DFT results

CoFe3 (P4/mmm, no. 123) was studied in PW91, where its magnetic moment equals 2.23 μB/atom. In experiments on Fe0.75Co0.25 (alloy, Im-3m), the saturation moment per atom is 2.45 μB (magnetization).
AgO4Rb2V (Cmc2_1, no. 36) was studied in PBE+U, where its magnetic moment equals 0.00 μB/atom.
EuLaO3 (P3m1, no. 156) was studied in PBEsol, where its magnetic moment equals 1.20 μB/atom.
Within PBE, O6RuSnSr2 (I4/m, no. 87) (+4.5% [110] uniaxial strain, lateral dimensions fixed) is found to have a magnetic moment of 0.20 μB/atom.
Lu2NiO12Si4 (C2/m, no. 12) was studied in PBE+U, where its magnetic moment equals 0.10 μB/atom.
Within PBEsol, infinite-layer CaFeO2 (P4/mmm, no. 123) (remark: doubtful) is found to have a magnetic moment of 0.73 μB/atom.
Co3Ni3Pt2 (Pm, no. 6) was studied in PBEsol, where its magnetic moment equals 0.95 μB/atom.
Within PBEsol, NiPd (P-6m2, no. 187) (biaxially strained by +1.5% in the (10-10) plane) is found to have a magnetic moment of 0.57 μB/atom.
MgMnF4 (Cmmm) (+2% uniaxial strain along [010]) was studied in BLYP+U, where its magnetic moment equals 0.83 μB/atom.
Within PBEsol, MnO6Sr2Te (I4/m, no. 87) (remark: not the ground state) is found to have a magnetic moment of 0.50 μB/atom.
Within PBE+U, BaCoMn2O6 (C2/m) is found to have a magnetic moment of 0.90 μB/atom.
Cr3N4Zr (Cmmm, no. 65) was studied in PBEsol (remark: not the ground state), where its magnetic moment equals 1.01 μB/atom.
L10 FeNi (biaxially strained by +1% in the (110) plane) was studied in LDA, where its magnetic moment equals 1.46 μB/atom. In experiments on unstrained Fe0.5Ni0.5 (alloy, Fm-3m), the saturation moment per atom is 1.69 μB (experimental value quoted from Swartzendruber et al.).
Ag4GaMn2Si (R-3m, no. 166) was studied in LDA, where its magnetic moment equals 1.01 μB/atom.
MoNbO5 (Amm2, no. 38) (-1.5% [001] uniaxial strain, lateral dimensions fixed) was studied in PBE, where its magnetic moment equals 0.08 μB/atom.
AsCr4LiO8 (Imm2, no. 44) was studied in HSE06, where its magnetic moment equals 0.00 μB/atom.